- ScBiO3 (space group R3c, rhombohedral): MACE-MPA-0 (machine-learned potential) formation enthalpy -2.53 eV/atom
- In5Al3As2Sb6 (space group Pm, monoclinic): r²SCAN (remark: doubtful: it includes the strain energy of another functional's geometry) formation enthalpy -0.28 eV/atom
- K2ClBr (space group R-3m, rhombohedral): MACE-MPA-0 (machine-learned potential) formation enthalpy -1.97 eV/atom
- Ti2NbN3 (space group Immm, orthorhombic): PBE formation enthalpy -1.50 eV/atom
- SnGeSeTe (space group P4mm, tetragonal): AM05 (remark: doubtful: it includes the strain energy of another functional's geometry) formation enthalpy -0.25 eV/atom
- CdZn3Te4 (space group Pm, monoclinic): LDA formation enthalpy -0.39 eV/atom
- PdNiSi2 (space group Pmn2_1, orthorhombic): r²SCAN formation enthalpy -0.44 eV/atom
- TiSi (space group Fm-3m): PBE formation enthalpy -0.44 eV/atom; vs measured: TiSi (Pnma): formation enthalpy -145 kJ/mol, or -0.752 eV/atom (direct reaction calorimetry)
- orthorhombic platinum monosilicide (space group Pnma, orthorhombic): optB86b-vdW (remark: doubtful: it includes the strain energy of another functional's geometry) formation enthalpy -0.64 eV/atom; vs measured: formation enthalpy -120 kJ/mol (298.15 K)
- PdSeS (space group Pca21): PBEsol formation enthalpy -0.29 eV/atom
- InBNAs (space group R3m, rhombohedral): PBE (remark: doubtful: it includes the strain energy of another functional's geometry) formation enthalpy -0.05 eV/atom
- Co4GeSi3 (space group Pm, monoclinic): LDA formation enthalpy -0.46 eV/atom
- Cd2MgZnS3Te (space group Pm): PBE formation enthalpy -0.77 eV/atom
- orthorhombic Sb2Se3 (space group Pnma), sheet, 1 layer: PET-OMat-S+D3(BJ) (machine-learned potential) formation enthalpy -0.14 eV/atom
- ScCu2AlO4 (space group C2/m, monoclinic): LDA (remark: doubtful: it includes the strain energy of another functional's geometry) formation enthalpy -2.50 eV/atom
- HfTeS2 (space group P2_1/m, monoclinic): optB88-vdW (remark: doubtful: it includes the strain energy of another functional's geometry) formation enthalpy -1.22 eV/atom
- Ta3V3B4 (space group P2/m, monoclinic): PET-OMAD-S (machine-learned potential) formation enthalpy -0.70 eV/atom
- WVSeS3, 2D slab: PBEsol formation enthalpy -0.85 eV/atom
- BiSbSeS2, 2D slab: MACE-MPA-0 (machine-learned potential) formation enthalpy -0.31 eV/atom
- Ga2AlInO6 (space group R3, rhombohedral): MACE-MPA-0 (machine-learned potential) formation enthalpy -2.19 eV/atom
- TiPd2Zn (space group P4/mmm): LAK (remark: doubtful: it includes the strain energy of another functional's geometry) formation enthalpy -0.43 eV/atom
- HfSSe (space group Cm, monoclinic), 2D slab, 1L: LDA (remark: doubtful: it includes the strain energy of another functional's geometry) formation enthalpy -1.51 eV/atom
- Li3Mg2 (space group C2/m): PBE formation enthalpy -0.04 eV/atom
- MoSi2-type Hf2Cu: PBEsol formation enthalpy -0.16 eV/atom
- BiSb3Se2Te4 (space group Pm, monoclinic): LDA (remark: doubtful: it includes the strain energy of another functional's geometry) formation enthalpy -0.17 eV/atom
- wurtzite SiGe: PET-OMAD-S (machine-learned potential) formation enthalpy 0.01 eV/atom
- BaSrZr2O6 (space group Imm2, orthorhombic): PBEsol (remark: doubtful) formation enthalpy -3.41 eV/atom
- Cd2Zn2SeS3 (space group Fmm2, orthorhombic): PBE formation enthalpy -0.69 eV/atom
- Pb4TeS2Se (space group Pmmm, orthorhombic): PBEsol formation enthalpy -0.45 eV/atom
- Y2ScAl5N8 (space group P1, triclinic): MACE-MPA-0 (machine-learned potential) formation enthalpy -1.27 eV/atom
- molybdic oxide (MoO3) (space group P4/nmm, tetragonal): r²SCAN formation enthalpy -2.04 eV/atom; vs measured: MoO3 (Pnma): formation enthalpy -745.3 kJ/mol (298 K, Kubaschewski thermochemical tables)
- hexagonal lanthanum(III) chloride: PBE (remark: doubtful: it includes the strain energy of another functional's geometry) formation enthalpy -2.46 eV/atom; vs measured: formation enthalpy -263.6 kcal/mol (298 K)